According to r2SCAN+rVV10, a neutral selenium vacancy in Cd$_{4}$Te$_{3}$Se (Pmm2, No. 25) (Se-rich conditions) has a defect formation energy of 3.0 eV. According to r2SCAN meta-GGA, Y$_{2}$Co$_{2}$In (Immm, No. 71) (remark: the magnetic order is undecided) has a largest atomic moment of 1.60 μB, a magnetisation of 0.22 T, a size of the spin polarisation at Fermi level of 47 % and a lead of parallel spins over the best other order of 3 meV per magnetic atom. At the r2SCAN meta-GGA level, a (010)-oriented surface of ScNbO$_{4}$ (C2/c, No. 15) shows a semilocal electron affinity of 4.45 eV and a semilocal ionisation energy of 8.25 eV. At the r2SCAN+U ΔSCF, scaled to measurement level, BaBPO5 (P3221) shows an estimated energy of Ce³⁺'s lowest 4f-5d absorption of 4.47 eV. At the r2SCAN meta-GGA level, BiScSe$_{3}$ (P2$_{1}$/m, No. 11) shows an energy of the cheapest swap of two unlike atoms of 0.33 eV. At the r2SCAN meta-GGA level, HfTaSi (Fmmm, No. 69) shows a density of 12.58 g/cm³, an energy above competing phases of 46 meV/atom, a cohesive energy of 7.03 eV/atom and a states at Fermi level of 0.50 per eV per atom. At the HSE06 hybrid DFT level, a neutral oxygen vacancy in NaSmGeO$_{4}$ (Pnma, No. 62) (O-rich conditions) shows a defect formation energy of 3.9 eV. According to r2SCAN meta-GGA, Y$_{8}$VNi$_{7}$Bi$_{8}$ (F$\bar{4}$3m, No. 216) has a largest atomic moment of 3.01 μB, a magnetisation of 0.00 T and a lead of parallel spins over the best other order of -16 meV per magnetic atom. According to r2SCAN meta-GGA, TiIrBe$_{4}$ (F$\bar{4}$3m, No. 216) has a bulk modulus of 192 GPa. According to HSE06 hybrid DFT, Cu4ZrTe4 (P-43m) has a calculated least direct gap of 2.27 eV and a calculated band gap with spin-orbit coupling of 1.92 eV. According to r2SCAN+U, ScVMoO$_{7}$ (P$\bar{1}$, No. 2) has a shear modulus of 21 GPa and a Young's modulus of 58 GPa. As measured, ScPd2Sn (Fm-3m) has a volume of 17.19 Å³/atom (diffraction). At the r2SCAN meta-GGA level, full-Heusler ScPd$_{2}$Sn shows a volume of 17 Å³/atom. According to HSEsol, Cd$_{16}$Zn$_{7}$BeSe$_{16}$S$_{8}$ (Pm, No. 6) has a calculated band gap of 2.0 eV. At the r2SCAN meta-GGA level, PrRuSi (P4/nmm, No. 129) (remark: 4f moments left out) shows a net moment of 0.0 μB/atom. At the HSE06 hybrid DFT level, CoCd$_{4}$In$_{7}$Sn$_{4}$As$_{16}$ (I$\bar{4}$, No. 82) shows a calculated band gap of 0.0 eV. At the r2SCAN meta-GGA level, the (012) surface of WMn3B4 (Pm) shows a surface energy of 2.6 J/m2.